At the HSEsol level, χ-WCo3 (remark: doubtful; without LO-TO splitting) shows a maximum zone-center phonon frequency (no LO-TO splitting) of 337 cm-1.
According to DFT (PBEsol), LiO (P42/mnm, No. 136) (-1.6% uniaxial strain along [100]) (remark: without LO-TO splitting) has a maximum zone-center phonon frequency (no LO-TO splitting) of 879 cm-1. Measurements on unstrained LiO (P63/mmc) find a highest zone-centre phonon of 788 cm⁻¹ (powder, Raman).
According to HISS, Au3ZnAl2 (P4/mmm, No. 123) (remark: without LO-TO splitting) has a maximum zone-center phonon frequency (no LO-TO splitting) of 267 cm-1.
According to HISS, MgHg2BeTe4 (P-4m2, No. 115) (remark: without LO-TO splitting) has a maximum zone-center phonon frequency (no LO-TO splitting) of 436 cm-1.
According to rVV10, TaPtSe3Te (Cm, No. 8) (-3.6% biaxial strain in the (100) plane) (remark: without LO-TO splitting) has a maximum zone-center phonon frequency (no LO-TO splitting) of 246 cm-1.
According to PET-MAD-S 1.6 (machine-learned potential), CdHgSe2 (R3m) (remark: without LO-TO splitting) has a maximum zone-center phonon frequency (no LO-TO splitting) of 185 cm-1.
According to DFT (PBEsol), Pd2AuAl (P4/mmm, No. 123) (remark: without LO-TO splitting) has a maximum zone-center phonon frequency (no LO-TO splitting) of 326 cm-1.
According to HSE06 hybrid DFT, In3BN2P2 (P3m1, No. 156) (remark: without LO-TO splitting) has a maximum zone-center phonon frequency (no LO-TO splitting) of 941 cm-1.
At the DFT (PBEsol) level, MoN2 (P63/mmc) (at 15 GPa) (remark: without LO-TO splitting) shows a maximum zone-center phonon frequency (no LO-TO splitting) of 1215 cm-1.
According to r2SCAN meta-GGA, Cd4STe3 (Amm2, No. 38) (remark: without LO-TO splitting) has a maximum zone-center phonon frequency (no LO-TO splitting) of 238 cm-1.
According to DFT (PBEsol), In4N3Sb (R3m, No. 160) (remark: without LO-TO splitting) has a maximum zone-center phonon frequency (no LO-TO splitting) of 582 cm-1.
According to DFT-LDA, L12 Pt3Ag (Pm-3m, No. 221) (remark: without LO-TO splitting) has a maximum zone-center phonon frequency (no LO-TO splitting) of 215 cm-1.
According to DFT (PBEsol), ScN (P-6m2, No. 187) (remark: without LO-TO splitting) has a maximum zone-center phonon frequency (no LO-TO splitting) of 330 cm-1. Experiment gives ScN (Fm-3m) a highest zone-centre phonon of 340.7 cm⁻¹ (film, spectroscopic ellipsometry).
At the HSE06 hybrid DFT level, AgSbF6 (R-3, No. 148) (at 3 GPa) (remark: without LO-TO splitting) shows a maximum zone-center phonon frequency (no LO-TO splitting) of 654 cm-1.
At the PET-MAD-S 1.6 (machine-learned potential) level, Al4N3P (Pmm2, No. 25) (remark: without LO-TO splitting) shows a maximum zone-center phonon frequency (no LO-TO splitting) of 692 cm-1.
According to DFT (PBEsol), Sc3RhGa2 (P4/mmm, No. 123) (remark: without LO-TO splitting) has a maximum zone-center phonon frequency (no LO-TO splitting) of 277 cm-1.
According to r2SCAN meta-GGA, NaCl-type ScSe (+2% biaxial strain in the (001) plane, other dimensions held) (remark: without LO-TO splitting) has a maximum zone-center phonon frequency (no LO-TO splitting) of 240 cm-1.
At the HSE06 hybrid DFT level, Cs2Cd2SSe2 (C2/m, No. 12) (+1% biaxial strain in the (100) plane) (remark: without LO-TO splitting) shows a maximum zone-center phonon frequency (no LO-TO splitting) of 327 cm-1.
At the MACE-MPA-0 (machine-learned potential) level, MgHg2S3 (Immm, No. 71) (remark: without LO-TO splitting) shows a maximum zone-center phonon frequency (no LO-TO splitting) of 231 cm-1.
According to DFT (PBEsol), Ni2AuSn2 (P3m1, No. 156) (remark: without LO-TO splitting) has a maximum zone-center phonon frequency (no LO-TO splitting) of 241 cm-1.
At the rVV10+SOC level, fluorite-type PtAl2 (Fm-3m, No. 225) (+2.4% uniaxial strain along [111], other dimensions held) (remark: without LO-TO splitting) shows a maximum zone-center phonon frequency (no LO-TO splitting) of 262 cm-1.
At the HSE06 hybrid DFT level, Nb3Cu2 (I4/mmm, No. 139) (remark: without LO-TO splitting) shows a maximum zone-center phonon frequency (no LO-TO splitting) of 257 cm-1.
According to SevenNet-l3i5 (machine-learned potential), YNiAuZn (R3m, No. 160) (+0.75% biaxial strain in the (0001) plane) (remark: without LO-TO splitting) has a maximum zone-center phonon frequency (no LO-TO splitting) of 189 cm-1.
At the PET-MAD-S 1.6+D3(BJ) (machine-learned potential) level, TaRuBi (F-43m, No. 216) (remark: without LO-TO splitting) shows a maximum zone-center phonon frequency (no LO-TO splitting) of 221 cm-1.